With r2SCAN, we obtain for As substituting for P in Na4HgP2 (space group R-3m) (1 in 8) a unit-cell parameter a of 4.980 angstrom, a c-axis lattice parameter of 25.63 angstrom, an average distance from the dopant atom to the nearest neighboring atom of 2.482 angstrom and a relative change in mean atomic volume of 1.003 %.
With PET-OMat-S (machine-learned potential), we obtain for an YSc5N6(100) slab (space group #12) (9.6 Å thin film) a γ_surf of 2.55 J m⁻².
Calculations on DyNbO4 (space group #13) with HSE03 yield a largest atomic spin magnetic moment of 4.912 μ_B.
Calculations on zinc-blende ZnS with PET-OMat-S+D3(BJ) (machine-learned potential) yield a cell volume per atom of 19.5 Å^3/atom. Experiment gives it a volume of 19.09 Å³/atom (diffraction).